LaSbS2Br2 in P21/c by BEEF-vdW => V/N 31.1 A^3/atom; vs experiment: volume = 28.48 Å³/atom (diffraction)
RbAg2SbS4 in P3_221 by r2SCAN+D4 => cell length a 6.632 Å, c-axis lattice parameter 16.660 Å; vs experiment: a = 6.63, c = 16.7 Å (diffraction)
cerussite (lead carbonate) in Pnma by r2SCAN0 => heat of formation -1.48 eV atom⁻¹; vs experiment: formation enthalpy = -1.449 eV/atom (cerussite, 298.15 K)
palmierite-type barium orthovanadate by HSEsol => V/N 15.3 A^3/atom; vs experiment: volume = 15.70 Å³/atom (diffraction)
chalcocyanite (copper sulfate) by DFT (PBEsol) => V/N 11.4 A^3/atom; vs experiment: volume = 11.30 Å³/atom (diffraction)
Y2Fe14B in P4_2/mnm by B3LYP => cell length a 8.903 Å, c-axis lattice parameter 12.273 Å; vs experiment: a = 8.76, c = 12.03 Å
calcium iodide in P-3m1, geometry optimized at the r²SCAN+rVV10 level by G0W0 and the Bethe-Salpeter equation, for the lowest exciton, which may be dark or indirect (remark: estimated for the indirect exciton, with the direct one at 5.93 eV) => calculated E_g^opt 5.38 eV; vs experiment: band gap = 6.0 eV
cubic perovskite rubidium cobalt fluoride by DFT (r2SCAN) (remark: the highest of several; with PBEsol+U's ε∞) => ω_LO(Γ) 466 cm^-1
trigonal magnesium bismuthide by r2SCAN0 => elastic stiffness constant C33 82.5 GPa, elastic stiffness constant C44 14.6 GPa, elastic stiffness constant C66 18.7 GPa
gadolinium cuprate in I4/mmm, at the r2SCAN-D3 optimized geometry by PBEsol+U (remark: on the structure from r²SCAN+D3, of the electrons alone, at long wavelengths) => index of refraction (n) 2.63, linear birefringence 0.642
HfAu in P4/nmm by r2SCAN+rVV10 => V/N 19.0 A^3/atom
α-beryllium chloride in Ibam by r2SCAN+rVV10 => V/N 21.7 A^3/atom; vs experiment: volume = 22.58 Å³/atom (diffraction)
CsCl-type RuGa by DFT (r2SCAN) => cell length a 2.998 Å; vs experiment: a = 3.01 Å (diffraction)
KV2O4(IO3)3 in Ima2 by MS2 => V/N 14.9 A^3/atom; vs experiment: volume = 15.30 Å³/atom (293 K, diffraction)
Ba3Gd2P4S16 in Pbcn by r2SCANh => calculated VBM–CBM gap 3.37 eV
K2O2 in Cmce by r2SCANh => calculated VBM–CBM gap 3.80 eV
Sr5Nb4O15 in P-3c1, using r2SCAN+D4 cell and atomic positions by DFT (r2SCAN) (remark: of the electrons alone, at long wavelengths) => index of refraction (n) 2.12, linear birefringence 0.139
Cr5Ge3 in I4/mcm by AM05 => V/N 12.2 A^3/atom
perovskite barium zirconium sulfide in Pnma, geometry optimized at the r²SCAN+rVV10 level by G0W0@r2SCAN => calculated VBM–CBM gap 2.07 eV; vs experiment: band gap = 1.94 eV (powder)
rock-salt lithium chloride in Fm-3m by vdW-DF-cx (remark: without LO-TO splitting) => top zone-centre optical mode 216 cm^-1; vs experiment: LiCl (Fm-3m): highest zone-centre phonon = 201 cm⁻¹ (film, far-infrared transmission)
AlB2-type manganese diboride by DFT (PBE) => V/N 7.7 A^3/atom; vs experiment: volume = 7.92 Å³/atom (diffraction)
CsCdAuS2 in Cmme by vdW-DF2 => heat of formation -0.86 eV atom⁻¹
zircon lutetium orthovanadate by DFT (r2SCAN) => cell length a 7.016 Å, c-axis lattice parameter 6.215 Å; vs experiment: a = 7.027, c = 6.231 Å (295 K, powder XRD)
CrB-type nickel monoboride by PET-OMATPES (a learned potential that was trained on r2SCAN), at its own relaxed structure and not DFT's => heat of formation -0.25 eV atom⁻¹; vs experiment: formation enthalpy = -46.4 kJ/mol (orthorhombic, 298 K)